Task: estimate the GW (G0W0 from PBE) result for Al4Te2SeS (P3m1).
Answer: calculated direct gap E_g,dir 2.183 eV

Task: estimate the r²SCAN result for Ga6AlN7 (C2/m, No. 12).
Answer: calculated direct gap E_g,dir 1.775 eV

Task: estimate the WC result for InBN2 (P-4m2, No. 115).
Answer: calculated direct gap E_g,dir 0.769 eV

Task: estimate the HSE03 result for Sc3Ga2N5 (I4/mmm, No. 139) (on the lattice of Sc3In2N5).
Answer: calculated direct gap E_g,dir 0.862 eV

Q: What does GW (G0W0 from PBE) give for 2H-tungsten diselenide (remark: doubtful)?
A: The calculated direct gap E_g,dir is 2.036 eV.
Measurements on it find a smallest direct gap of 1.78 eV (2H, single crystal, 117 K, A exciton series limit, n = 2 to 5, thickness above 200 nm, exciton absorption series).

Q: What does GW (G0W0 from PBE) give for HfPtS4 (P2/m, No. 10) (-4.5% uniaxial strain along [001], other dimensions held)?
A: The calculated direct gap E_g,dir is 1.487 eV.

Q: What does GFN1-xTB (tight binding) give for Si11C (Pm, No. 6) (+1% biaxial strain in the (001) plane) (remark: doubtful: the gap is so narrow that the bands may be crossed or inverted)?
A: The calculated direct gap E_g,dir is 0.032 eV.

Task: estimate the GGA-PBEsol result for Ge3Si3N8 (P-6) (at 10 GPa).
Answer: calculated direct gap E_g,dir 3.279 eV

Q: What does HSE give for Pd3PtSe4S4 (P-1, No. 2) (-1.5% biaxial strain in the (001) plane)?
A: The calculated direct gap E_g,dir is 1.672 eV.

Task: estimate the GLLB-SC result for Ba2ZrSnO6 (P4/mmm, No. 123) (at 12 GPa).
Answer: calculated direct gap E_g,dir 6.592 eV
Experiment gives BaZr0.5Sn0.5O3 (alloy, Pm-3m) at ambient pressure a band gap of 4.2 eV (UV-vis diffuse reflectance at room temperature).

Q: What does HSE give for Pb3Hg3S3TeSe2 (P31m, No. 157)?
A: The calculated direct gap E_g,dir is 1.180 eV.

Q: What does HSE06@PBE give for a sheet of W2SSe3?
A: The calculated direct gap E_g,dir is 2.058 eV.

Task: estimate the GW (G0W0 from PBE) result for InBiS2 (P3m1, No. 156).
Answer: calculated direct gap E_g,dir 2.388 eV

Task: estimate the HSE06@PBE result for InGa5As6 (Pmm2) (+2.25% shear strain between [001] and [100]).
Answer: calculated direct gap E_g,dir 0.871 eV

Task: estimate the optB88-vdW result for Tl2SnPbI6 (P4/m, No. 83).
Answer: calculated direct gap E_g,dir 1.189 eV

Q: What does PBE0@PBE give for SnGeO4 (Pmmm)?
A: The calculated direct gap E_g,dir is 2.829 eV.